First-principles data

compound & space group & case & functional & calculated smallest valence-to-conduction band gap at the same k-point [eV] & expt. \\
\hline
Al4P3As & P-4m2 & +1.6% uniaxial strain along [100] & MN12-SX & 2.165 & - \\
Au2N2C2SO & Pm & +3% (001) biaxial strain, out-of-plane dimension fixed & TPSSh & 3.097 & - \\
AlIn3ScN5 & R3m & - & LAK & 1.166 & - \\
Ag4OBrI & I4mm & at the lattice parameters of Na4OBrI & HISS & 2.974 & - \\
AlGa2ScN4 & Cmmm & (010) in-plane biaxial strain of +3% & WC & 0.297 & - \\
AuSrBaAs & F-43m & - & DFT (PBEsol) & 0.749 & - \\
RhAgRb2H6 & P-3m1 & -4.5% (0001) biaxial strain, out-of-plane dimension fixed & HSE12s & 3.494 & - \\
zinc blende InSb & F-43m & under 1 GPa pressure & B1WC & 0.460 & InSb (F-43m) at ambient pressure: band gap = 0.16 eV \\